Crystal  Symmetry  Case  Functional  E_vac − E_F [eV]  experiment
anti-NiAs-type niobium mononitride(10-10)  -  12.9 Å slab  optB86b-vdW  3.86  NbN (phase not stated): work function = 3.92 eV
ZrPtSi2  Pmc21  (010) surface, 13.8 Å film  r2SCAN  3.00  -
Al2Cu3(001)  #12  15.5 Å slab  LDA  4.64  -
Ge2Si2TiW(110)  #22  4.1 Å slab  PBE  4.21  -
HfTi2N3  I4/mmm  (110) surface, 6.5 Å film  PBEsol  2.65  -
AgCu2Ni(100)  #119  5.5 Å slab  PBEsol  4.79  -
B2 AgSc(110)  #221  7.2 Å slab  r2SCAN+rVV10  3.71  -
FeB-type hafnium monosilicide(100)  -  10.2 Å slab  PBE  2.79  -
TiNbN2  P3m1  (11-20) surface, 6.4 Å film  PBEsol  3.13  -
GeZn3(100)  #139  6.0 Å slab  r2SCAN  4.55  -
scandium mononitride  -  film, in (110) orientation,, thickness ~10 Å, Ta replacing the outermost Sc atoms  revPBE  3.52  -
rutile VO2  P42/mnm  (100) surface, 4.6 Å film  PBEsol  5.38  VO2 (P21/c): work function = 4.81 eV
GaSb  I-4m2  (100) surface, 10.9 Å film  LDA  4.51  GaSb (F-43m): work function = 4 eV (single crystal, (100) face, p-type)
AlCu(11-20)  #166  5.6 Å slab  PBE  4.01  -
fluorite-type cobalt disilicide(110)  #225  7.5 Å slab  PBEsol  5.03  CoSi2 (Fm-3m): work function = 4.77 eV (photoemission in ultrahigh vacuum)
GePdPtSi(010)  #11  5.4 Å slab  LDA  4.79  -